Simulation summary

compound; symmetry; case; experimental value; functional; remark; result
InSe2Tl; I4/mcm, no. 140; -; -; PET-OMAD-S (machine-learned potential); -; formation energy -0.2 eV atom⁻¹
Br8Ca5Cl2; P4/n, no. 85; -; -; PET-OMAD-S (machine-learned potential); -; B0 32 GPa
BN; P-6m2; +2.25% shear strain between [1-100] and [0001]; -; rev-vdW-DF2; doubtful: differences from other cells or methods may come from unequal k-meshes, smearings or other settings; lowest zone-centre optic mode frequency (negative when imaginary) 49.34 cm^-1
Ba4InNbO8; C2/m, no. 12; at 12 GPa; -; r²SCAN; -; "unit cell dimension a 13.68 angstrom; length of lattice vector b 4.030 angstrom; unit cell dimension c 8.104 angstrom; volumetric mass density 6.899 g/cm3; mean nearest-neighbour distance 2.159 angstrom; shortest In nearest-neighbour distance 2.015 angstrom"
O4SiZr; F-43m, no. 216; -; -; PET-MAD-S 1.6 (machine-learned potential); -; lowest zone-centre optic mode frequency (negative when imaginary) -31.10 cm^-1
NiO6SbV; Cc, no. 9; on the lattice of NiVBiO6; -; r²SCAN+rVV10; -; maximum site-projected spin moment 1.586 Bohr magnetons
MgNaP; P4/nmm, no. 129; -; -; PBEsol+D3(BJ)-ATM; -; B0 43 GPa
Al3As2Sb; P3m1, no. 156; -; -; LDA; doubtful: it includes the strain energy of another functional's geometry; formation energy -0.3 eV atom⁻¹
GaNi3SbZn3; Amm2, no. 38; -; -; GGA-PBEsol; -; mean atomic volume 13 Å³/atom
AlIn3; Pm-3m, no. 221; -; -; MACE-MPA-0 (machine-learned potential); -; mean atomic volume 25 Å³/atom
AgLi3O3; P42/mnm, no. 136; -; -; PBE+D3(BJ); -; computed min. direct gap 1.494 eV
Al2GaN4Sc; Pm, no. 6; +1.5% biaxial strain in the (010) plane; -; GGA-PBEsol; -; mean atomic volume 12 Å³/atom
HfS2Se2Sn; P2/m, no. 10; -; -; PBE+D3(BJ); without LO-TO splitting; highest Γ-point phonon frequency 304 cm^-1
NaLiS2; P63/mmc; +1.5% biaxial strain in the (0001) plane; -; GW (G0W0 from PBE); -; computed band gap 2.7 eV
defect chalcopyrite Ga2HgSe4; I-4, no. 82; -2% biaxial strain in the (001) plane; unstrained Ga2HgSe4 (I-4): band gap 1.95 eV; PBE0@PBE; -; computed band gap 2.5 eV
Al; Ia-3d, no. 230; -; Al (Fm-3m): volume 16.60 Å³/atom (diffraction); GGA-PBE; -; mean atomic volume 24 Å³/atom
hexagonal diamond Si; P63/mmc; +2.4% uniaxial strain along [1-100], other dimensions held; -; SCC-DFTB (tight binding); -; lowest zone-centre optic mode frequency (negative when imaginary) 126.0 cm^-1
GeSi3O8; P3; +1.6% uniaxial strain along [0001], other dimensions held; -; GGA-PBEsol; -; "mean nearest-neighbour distance 1.633 angstrom; shortest O nearest-neighbour distance 1.620 angstrom; d_max from O to its first coordination shell 1.743 angstrom"
TaNbN2; P3m1; -; -; GGA-PBE; -; "electronic density of states near the Fermi level (within about 0.2 eV) 0.255 states/eV per atom; avg. Fermi velocity vF 3.321 10⁵ m/s"
B3FeNi3; Cc, no. 9; -0.8% biaxial strain in the (001) plane; -; GGA-PBE; -; "unit cell dimension a 6.322 angstrom; length of lattice vector b 4.876 angstrom; unit cell dimension c 7.846 angstrom; volumetric mass density 7.413 g/cm3; mean nearest-neighbour distance 1.982 angstrom; shortest Fe nearest-neighbour distance 2.041 angstrom"
CoGe2K4O7; P-1, no. 2; -; -; PBE+U; -; formation energy -2.0 eV atom⁻¹
AsCa3Sb; Pmm2, no. 25; -1% biaxial strain in the (001) plane; -; vdW-DF-cx; -; mean atomic volume 35 Å³/atom
2H-Se2W; -; -1.6% uniaxial strain along [1-100]; -; MACE-MPA-0+D3(BJ) (machine-learned potential); -; lowest zone-centre optic mode frequency (negative when imaginary) 23.18 cm^-1
scheelite LaNbO4; -; +0.5% biaxial strain in the (001) plane; unstrained LaNbO4 (monoclinic fergusonite, C2/c): band gap 4.35 eV (powder, UV-vis diffuse reflectance); HSE; -; computed min. direct gap 5.756 eV